DFT results

ordered Mg2Ge0.5Sn0.5 (#166) by DFT (LDA) => volume 22.7 Å3/atom
silver aluminum diselenide (#156), (0001) plane strained biaxially by -0.5% by DFT-r2SCAN => volume 21.2 Å3/atom; vs experiment: unstrained AgAlSe2 (I-42d): volume 23.83 Å³/atom (diffraction)
Pd5AgSi (#123) by PET-OMat-S (machine-learned potential) => volume 15.8 Å3/atom
MgMnPt2 (Pmmm), at 4.5 GPa by DFT (LDA) => volume 14.0 Å3/atom
Y2SnSe (#166) by PET-OMat-S (machine-learned potential) => volume 27.3 Å3/atom
monoclinic silver(I) carbonate, pressurized to 7.5 GPa by DFT (LDA) => volume 10.7 Å3/atom; vs experiment: Ag2CO3 (P21/m) at ambient pressure: volume 12.57 Å³/atom (diffraction)
CdHgSTe (#160), (10-10) plane strained biaxially by -1.2% by rev-vdW-DF2 => volume 30.9 Å3/atom
KRb3Pt2H4 (P-4m2), -1.6% uniaxial strain along [100] by DFT-PBEsol => volume 25.1 Å3/atom
Mg4TaNbN6 (Cm), at 10 GPa by SevenNet-l3i5 (machine-learned potential) => volume 11.8 Å3/atom
Zr2MgIn (#139) by DFT-PBEsol => volume 21.1 Å3/atom
ordered In0.25Al0.75As (#25) by DFT-HSE06 => volume 24.2 Å3/atom
In4NP2As (#160), pressurized to 6 GPa by TM => volume 21.8 Å3/atom